First-principles data

## AuClF [P-1, #2]
r2SCAN+rVV10 results
theoretical density: 7.13 g cm⁻³
energy above the convex hull of competing phases: -25 meV atom⁻¹
atomisation energy per atom: 2.77 eV per atom

## MgBeSiO4 [I-4, #82]
DFT (r2SCAN) results
ΔE_f: -2.95 eV per atom

## CrF4 (chromium(IV) fluoride) [P21/c, #14]
r2SCAN+U results
ΔE_f: -2.57 eV per atom
observed: CrF4 (phase not stated): formation enthalpy -1247 kJ/mol (298 K)

## HfZr2Bi3 [Cmcm, #63]
DFT (r2SCAN) results
ΔE_f: -0.41 eV per atom

## RbN3 (rubidium azide) [R-3m, #166]
DFT (r2SCAN) results
net magnetic moment μ: 0.00 μB/atom

## LiCeO2 [P21/c, #14]
r2SCAN+U results
remark: the magnetic order is undecided
net magnetic moment μ: 0.25 μB/atom

## Y3Pt5Al6 [C2/m, #12]
DFT (r2SCAN) results
average volume per atom: 18.0 A^3/atom

## TlCr(SO4)2 [P-3m1, #164]
DFT (r2SCAN) results
net magnetic moment μ: 0.00 μB/atom

## VOBr (vanadium(III) oxide bromide) [Pmmn, #59]
r2SCAN+rVV10 results
theoretical density: 4.54 g cm⁻³
atomisation energy per atom: 5.09 eV per atom
observed: density 4.53 g/cm³ (X-ray density)

## MgNiFe4O8 [R3m, #160]
r2SCAN+U results
maximum atomic magnetic moment μ_max: 3.97 Bohr magnetons
saturation magnetisation μ_0M_s: 0.94 T
energy advantage of parallel spin alignment over the best alternative arrangement: -121 meV per magnetic atom
observed: MgNiFe4O8 (alloy, Fd-3m): saturation moment per atom 0.2132 μB (nanostructure, 5 K, SQUID saturation magnetization)

## Li10O3I4 [C2/m]
DFT-PBE results
ΔE_f: -1.52 eV per atom

## AgBaF6 [C2/m, #12]
DFT (r2SCAN) results
mean discharge potential against lithium with a lower cut-off of 1.5 V: 5.00 V
lithium storage capacity with a lower cutoff voltage of 1.5 V: 298 mAh/g
volumetric change when discharged against lithium to a 1.5 V cut-off: 7 %

## Co2S7 [P21/m, #11]
r2SCAN+rVV10 results
net magnetic moment μ: 0.00 μB/atom

## Cs2CrSnCl6 [I4/mmm, #139]
r2SCAN+rVV10 results
remark: the magnetic order is undecided
maximum atomic magnetic moment μ_max: 3.44 Bohr magnetons
saturation magnetisation μ_0M_s: 0.16 T
unsigned degree of spin polarisation at E_F: 100 %
energy advantage of parallel spin alignment over the best alternative arrangement: 2 meV per magnetic atom

## Al2HfO5 [Cmcm, #63]
DFT-PBE results
ΔE_f: -3.09 eV per atom

## RaSrZrO4 [C2/m, #12]
DFT (r2SCAN) results
calculated E_g^dir: 3.67 eV

## LiAlO2 (lithium metaaluminate) [P63mc, #186]
DFT (r2SCAN) results
average volume per atom: 8.1 A^3/atom
observed: LiAlO2 (P41212): volume 10.43 Å³/atom (345 K, diffraction)

## Ge(SeO3)2 [P21/c]
hybrid DFT (HSE06) results
calculated E_g^dir: 5.86 eV
observed: band gap 5.27 eV (powder, optical diffuse reflectance)

## LiRh(CO3)2 [R-3, #148]
DFT (r2SCAN) results
theoretical density: 4.19 g cm⁻³
energy above the convex hull of competing phases: -48 meV atom⁻¹
atomisation energy per atom: 5.42 eV per atom

## TlMnCrO4 [Pmmn, #59]
r2SCAN+rVV10 results
average volume per atom: 13.4 A^3/atom

## NiCoSe2 [Cm, #8]
DFT (r2SCAN) results
maximum atomic magnetic moment μ_max: 2.20 Bohr magnetons
saturation magnetisation μ_0M_s: 0.00 T
unsigned degree of spin polarisation at E_F: 0.0 %
energy advantage of parallel spin alignment over the best alternative arrangement: -161 meV per magnetic atom

## NbPdP8 [P-31c]
DFT (r2SCAN) results
ΔE_f: -0.36 eV per atom

## IrSiTe3 [R-3, #148]
r2SCAN+rVV10 results
average volume per atom: 26.6 A^3/atom

## MgCoH3 [Pnma, #62]
DFT (r2SCAN) results
maximum atomic magnetic moment μ_max: 1.20 Bohr magnetons
saturation magnetisation μ_0M_s: 0.00 T
energy advantage of parallel spin alignment over the best alternative arrangement: -217 meV per magnetic atom